DFT results

[PBE+U] Eu₂AgSi₃ [#70]: ΔH_f = -0.49 eV/atom
[SevenNet-l3i5 (machine-learned potential)] BaBiSe₂Br [#107] (remark: doubtful: it relaxed to a cell whose proportions differ from the given one's by over 8%): ΔH_f = -1.08 eV/atom
[DFT-PBE] Zr₅SiN₈ [#82]: ΔH_f = -1.29 eV/atom
[WC] SrCaRu₂O₆ [#44] (remark: doubtful: it includes the strain energy of another functional's geometry): ΔH_f = -2.08 eV/atom
[MACE-MPA-0 (machine-learned potential)] BaSr2Ti3O9 [P-3m1]: ΔH_f = -3.27 eV/atom
[MS2] Bi₂O₃ [#114] (remark: doubtful: it includes the strain energy of another functional's geometry): ΔH_f = -1.17 eV/atom; vs lab value: Bi2O3 (P21/c): formation enthalpy = -137.8 kcal/mol
[PBE+U] Cd₂VPO₇ [#4]: ΔH_f = -2.23 eV/atom
[MACE-MPA-0 (machine-learned potential)] InAlSe₃ [#161]: ΔH_f = -0.59 eV/atom
[DFT-PBEsol] Mo₂CrN₃ [#187]: ΔH_f = -0.59 eV/atom
[PET-OMat-S (machine-learned potential)] LaPtSn [#216]: ΔH_f = -0.94 eV/atom
[DFT-PBE] VSi4C5 [R3m]: ΔH_f = -0.13 eV/atom
[DFT-PBEsol] high quartz (SiO₂): ΔH_f = -2.86 eV/atom; vs lab value: SiO2 (P3221): formation enthalpy = -910.6 kJ/mol (298.15 K, CODATA key value)
[DFT-PBE] BaTiO₃ [#194]: ΔH_f = -2.94 eV/atom; vs lab value: BaTiO3 (P4mm): formation enthalpy = -1660 kJ/mol (298 K, Barin's thermochemical tables)
[DFT-r2SCAN] Pb₂ZrHfO₆ [#25] (remark: doubtful: it includes the strain energy of another functional's geometry): ΔH_f = -2.83 eV/atom
[PET-MAD-S 1.6 (machine-learned potential)] TaNb₃Si₃Ge [#6] (remark: doubtful: the cells may differ in a second way, such as a distortion that only some of them made, so their differences needn't come from the stated change): ΔH_f = -0.35 eV/atom
[SCAN] NbTa [Pm-3m]: ΔH_f = 0.00 eV/atom